DFT results

MoP (molybdenum phosphide) (P-6m2, No. 187), +2.4% biaxial strain in the (0001) plane / PBE (remark: without LO-TO splitting) / top optical phonon: 385 cm-1; vs observed: unstrained MoP (P-6m2): highest zone-centre phonon = 409 cm⁻¹ (single crystal, Raman at room temperature)
AlB2-type YB2 (P6/mmm), +0.8% biaxial strain in the (0001) plane / PET-OMat-S (machine-learned potential) (remark: without LO-TO splitting) / top optical phonon: 591 cm-1
GaAlN2 (gallium aluminum nitride) (P3m1, No. 156) / LDA (remark: without LO-TO splitting) / top optical phonon: 716 cm-1
δ-TiH2, -2.25% biaxial strain in the (110) plane / PET-OMat-S (machine-learned potential) (remark: without LO-TO splitting) / top optical phonon: 1315 cm-1
CuCrS2 (copper chromium sulfide) (P-3m1, No. 164) / PET-OMat-S (machine-learned potential) (remark: without LO-TO splitting) / top optical phonon: 297 cm-1
Pb2TiHfO6 (lead titanium hafnium oxide) (P4/mmm, No. 123) / MACE-MPA-0 (machine-learned potential) (remark: without LO-TO splitting) / top optical phonon: 718 cm-1
Cu2InAlO4 (copper indium aluminum oxide) (C2/m, No. 12) / SevenNet-l3i5 (machine-learned potential) (remark: without LO-TO splitting) / top optical phonon: 699 cm-1
Sc3InN4 (scandium indium nitride) (I4/mmm, No. 139) / MACE-MPA-0 (machine-learned potential) (remark: without LO-TO splitting) / top optical phonon: 502 cm-1
LuYIn2O6 (Imm2) / r²SCAN (remark: without LO-TO splitting) / top optical phonon: 655 cm-1
PbTiO3 (lead titanium oxide) (Amm2, No. 38), on the lattice of PbZrO3 / PBE (remark: without LO-TO splitting) / top optical phonon: 625 cm-1; vs observed: unstrained PbTiO3 (tetragonal perovskite, P4mm): highest zone-centre phonon = 626.8 cm⁻¹ (ceramic, 300 K, unpolarised Raman)
marcasite-type RuP2 (Pnnm, No. 58) / PET-MAD-S 1.6+D3(BJ) (machine-learned potential) (remark: without LO-TO splitting) / top optical phonon: 473 cm-1
GaAlAs2 (gallium aluminum arsenide) (P3m1, No. 156) / GFN1-xTB (tight binding) (remark: without LO-TO splitting) / top optical phonon: 321 cm-1
Ta6MnCoC8 (tantalum manganese cobalt carbide) (C2/m, No. 12) / MACE-MPA-0 (machine-learned potential) (remark: without LO-TO splitting) / top optical phonon: 881 cm-1
Sc-V-Hg compound ScVHg (I4mm, No. 107) / PET-OMat-S (machine-learned potential) (remark: not the ground state; without LO-TO splitting) / top optical phonon: 221 cm-1
AlBNP (P3m1, No. 156), -1% biaxial strain in the (0001) plane / PBE (remark: without LO-TO splitting) / top optical phonon: 835 cm-1
MgTe3 (magnesium telluride) (P-42_1m, No. 113), -1% biaxial strain in the (001) plane / PBEsol (remark: without LO-TO splitting) / top optical phonon: 244 cm-1